First-principles data

Si₆H₁₈F₂N₂Pd (C2/m, #12) was studied in r2SCAN+rVV10+SOC, where its atomic volume equals 11.4 Å³ per atom.
AlIn₄P₃SbAs (Cm, #8) (ordering with P1 symmetry, 67% of pairs unlike) was studied in DFT-HSE06, where its atomic volume equals 26.7 Å³ per atom.
NiCo₇Ge₄ (C2/m, #12) was studied in optPBE-vdW, where its atomic volume equals 11.7 Å³ per atom.
ZnPt₅Fe₂ (I4/mmm, #139) (spin-unpolarized) was studied in DFT-PBEsol, where its atomic volume equals 13.6 Å³ per atom.
SnPt₄Zr₄GeSi₂ (Pm, #6) (uniaxial strain ∥ [001]: +2.4%) was studied in DFT-r2SCAN, where its atomic volume equals 20.0 Å³ per atom.
Ti₄CaBa₃O₁₀ (I4/mmm, #139) was studied in DFT-r2SCAN, where its atomic volume equals 14.0 Å³ per atom.
Mg3SnSe2Te2 (R3m) (-1.2% biaxial strain in the (11-20) plane) was studied in PET-MAD-S 1.6 (machine-learned potential), where its atomic volume equals 24.7 Å³ per atom.
In the lab, Ba2ZnS3 (Pnma) shows a volume of 26.74 Å³/atom (diffraction). Ba2ZnS3 (Pnma) was studied in DFT-PBEsol, where its atomic volume equals 25.7 Å³ per atom.